Compound & Symmetry & System & Theory & Computed lowest direct band-gap energy E$_{dir}$ [eV] & experiment \\
\hline
Cs1 Rh1 Se2 & No. 166 & - & DD-r2SCANH & 1.704 & - \\
Ag1 Au3 Hg4 S4 & No. 2 & (100)-plane biaxial strain: +3% & PBEsol & 0.216 & - \\
KCuBi2O2Se2 & P-4m2 & - & WC & 0.537 & - \\
Cd2 Hg1 Mg1 Te4 & No. 156 & - & PBE0 & 1.769 & - \\
Pt3 Rb2 S4 & No. 69 & - & WC & 1.462 & - \\
Al1 As1 In3 P3 & No. 156 & (0001)-plane biaxial strain: -0.75% & WC & 0.504 & - \\
C$_{18}$H$_{10}$Cl$_2$O$_2$S$_2$ & No. 2 & -3.6% uniaxial strain parallel to [100] & optB88-vdW & 1.227 & unstrained C18H10Cl2O2S2 (P-1): optical gap = 2.08 eV (295 K, optical spectroscopy) \\
Cd3Zn2SSe4 & R3m & - & HSE06 & 1.659 & - \\